Computed values

Crystal	Symmetry	System	Functional	Result	observed
stannic oxide	P3121, #152	-	DFT-PBEsol	V/N 16.8 Å³/atom	SnO2 (P42/mnm): volume = 11.92 Å³/atom (diffraction)
2H-CuInO2	P63/mmc	-	DFT-r2SCAN	calculated band gap Eg 0.71 eV	-
PdNi3Ge2Si2	Pm, #6	(100) plane strained biaxially by +1.6%	DFT (LDA)	V/N 13.2 Å³/atom	-
Pb2SeTe	C2/m, #12	chemically ordered, R-3m	PET-OMat-S (machine-learned potential)	V/N 32.6 Å³/atom	-